Crystal & Space group & Case & Method & Remark & Result & experiment \\
\hline
tetragonal LaNiCuSi$_2$(1 0 0) surface & P4/nmm, no. 129 & 4.1 Å thick film & DFT (LDA) & - & vacuum work function 3.08 eV & - \\
monoclinic Ga$_4$AlBAs$_4$Sb$_2$ & Cm, no. 8 & - & DFT-r2SCAN & - & bulk modulus 72 GPa & - \\
orthorhombic ordered Sn$_{0.5}$Ge$_{0.5}$InP$_2$ & Fmm2, no. 42 & neutral In antisite on the Sn site (In$_{Sn}$), calculated in a cell of 32 atoms & DFT (LDA) & - & density of states within about 0.4 eV of the Fermi energy 0.181 states/eV per atom & - \\
Heusler ScPd$_2$Al & Fm-3m, no. 225 & - & vdW-DF-cx & doubtful: it includes the strain energy of another functional's geometry & ΔE$_f$ -0.96 eV/atom & - \\
orthorhombic ordered Ta$_{0.75}$Nb$_{0.25}$Au$_2$ & Immm, no. 71 & - & DFT-r2SCAN & - & ΔE$_f$ -0.09 eV/atom & - \\
tetragonal Y$_5$Al$_3$C$_4$ & P4/mbm, no. 127 & substitutional B on the C site (B$_{C}$) (next to 2 Al), 12.5% B substitution & DFT-r2SCAN & - & density of states within about 0.4 eV of the Fermi energy 0.289 states/eV per atom & - \\
orthorhombic KInSe & Cmcm, no. 63 & - & optB88-vdW & - & calculated energy gap 0.00 eV & - \\
tetragonal ordered Zr$_{0.5}$Ti$_{0.5}$GeO$_4$ & I-4, no. 82 & - & DFT-HSE06 & - & mean atomic volume 9.9 Å³ per atom & - \\
monoclinic Ta$_4$VB$_6$ & P2/m, no. 10 & - & OFR2 & - & density of states within about 0.4 eV of the Fermi energy 0.303 states/eV per atom & - \\
monoclinic Ba$_2$CaB$_2$S$_6$(1 0 0) surface & C2/m, no. 12 & 14.9 Å thick film & PBEsol+D3 & - & electron affinity (EA) 2.30 eV & - \\
tetragonal CaNi$_4$Si$_6$(0 0 1) surface & I-42m, no. 121 & 12.6 Å thick film & PBEsol+DMFT & - & largest lasting magnetic moment of any d shell in the paramagnetic regime 0.037 Bohr magnetons; max. instantaneous d moment 0.963 Bohr magnetons; quasiparticle mass enhancement 1/Z 1.069 & - \\
tetragonal Pt$_9$Pd$_2$Sb & P4/mmm, no. 123 & neutral Pd vacancy (V$_{Pd}$), 24-site supercell, all Δμ = 0 relative to the elemental phases & DFT-PBEsol & - & E$_f$ 0.94 eV & - \\
AgAlO2 & P63/mmc & - & DFT-HSE06 & - & calculated max. energy gap near E$_F$ 2.864 eV; calculated HOMO-LUMO energy gap ΔE$_{HL}$ 2.864 eV & AgAlO2 (orthorhombic β, Pna21): band gap = 2.95 eV \\
tetragonal Rb$_2$CaAgF$_6$ & P4/mmm, no. 123 & neutral F vacancy (V$_{F}$) (next to 2 Ca), 30-site supercell, all Δμ = 0 relative to the elemental phases & DFT (LDA) & doubtful: it includes the strain energy of another functional's geometry & E$_f$ 3.08 eV & - \\
trigonal ordered Hf$_{0.5}$Zr$_{0.5}$C & P-3m1, no. 164 & neutral C vacancy (V$_{C}$) (next to 6 Zr), 36-site supercell, all Δμ = 0 relative to the elemental phases & PET-OMat-S (machine-learned potential) & - & E$_f$ 0.96 eV & - \\
orthorhombic LaYNiCu(0 1 0) surface & Amm2, no. 38 & 5.6 Å thick film & DFT-HSE06 & - & vacuum work function 3.33 eV & - \\
InAl2Sb3 & Imm2 & (010) surface, 13.3 Å film & DFT-PBEsol & - & electron affinity (EA) 4.20 eV & - \\
cubic Cs$_2$SiH$_6$ & Fm-3m, no. 225 & - & DFT-HSE06 & - & calculated max. energy gap near E$_F$ 3.417 eV; calculated HOMO-LUMO energy gap ΔE$_{HL}$ 3.417 eV & - \\
trigonal ordered Ba$_{0.5}$Sr$_{0.5}$PtGa(11-20) surface & P-3m1, no. 164 & 8.7 Å thick film & DFT-PBEsol & - & density of states within about 0.2 eV of the Fermi energy 0.593 states/eV per atom & - \\
triclinic InGa$_6$As$_4$Sb$_3$ & P1, no. 1 & - & DFT-r2SCAN & - & a-axis length 4.193 Å; lattice constant b 7.271 Å; cell length c 12.54 Å & - \\
tetragonal Sc$_2$ZnAl & P4/mmm, no. 123 & substitutional Y on the Sc site (Y$_{Sc}$), 25% Y substitution & OFR2 & - & density of states within about 0.4 eV of the Fermi energy 0.600 states/eV per atom & - \\
rhombohedral AcGaF$_6$(11-20) surface & R-3m, no. 166 & 7.1 Å thick film & r2SCAN+D4 & - & VBM depth below vacuum 9.57 eV & - \\
delta-FeAl$_3$Si$_2$ & Pbcn, no. 60 & substitutional Ni on the Fe site (Ni$_{Fe}$), 1 out of 4 & MS-B86bl & doubtful & substitution energy 0.16 eV & - \\
orthorhombic CaNbIr$_2$Al & F222, no. 22 & - & DFT-r2SCAN & - & a-axis length 5.893 Å; lattice constant b 5.894 Å; cell length c 11.09 Å; ρ 9.385 g/cc; mean NN distance 2.692 Å; mean interatomic distance between aluminum and its 4 nearest neighbouring atoms 2.562 Å & - \\
monoclinic CrFe$_2$Pd$_8$ & C2/m, no. 12 & - & DFT-r2SCAN & not the ground state & a-axis length 13.79 Å; lattice constant b 3.934 Å; cell length c 6.153 Å; ρ 10.53 g/cc; mean NN distance 2.631 Å; lattice angle β of the conventional cell 106.5 deg & - \\
Ga2Al3N3P2 & R3m & Si substituting for P (next to 1 Al and 3 Ga), 1 in 8 & DFT (LDA) & doubtful: it includes the strain energy of another functional's geometry & substitution energy 1.42 eV & - \\
rhombohedral PdNi$_2$Si$_4$(11-20) surface & R-3m, no. 166 & 9.1 Å thick film & vdW-DF-cx & doubtful: it includes the strain energy of another functional's geometry & surface energy per unit area 1.85 J/m^2 & - \\
K2NaRhF6 & Fm-3m & (110) face, 5.9 Å film & DFT-HSE06 & - & VBM depth below vacuum 6.47 eV & - \\
Sc5Bi4Se & I4/mmm & (100) surface, 8.3 Å film & r2SCAN+SOC & doubtful: it includes the strain energy of another functional's geometry & surface energy per unit area 0.91 J/m^2 & - \\
cubic La$_4$Ge$_3$ & I-43d, no. 220 & - & HISS+SOC & doubtful & density of states within about 0.4 eV of the Fermi energy 0.247 states/eV per atom & - \\
tetragonal SnO$_2$ & P4$_2$/nmc, no. 137 & - & mBEEF & - & mean atomic volume 11.4 Å³ per atom & SnO2 (P42/mnm): volume = 11.92 Å³/atom (diffraction) \\
tetragonal TiW$_8$ & I4/mmm, no. 139 & - & DFT-r2SCAN & - & mean atomic volume 15.9 Å³ per atom & - \\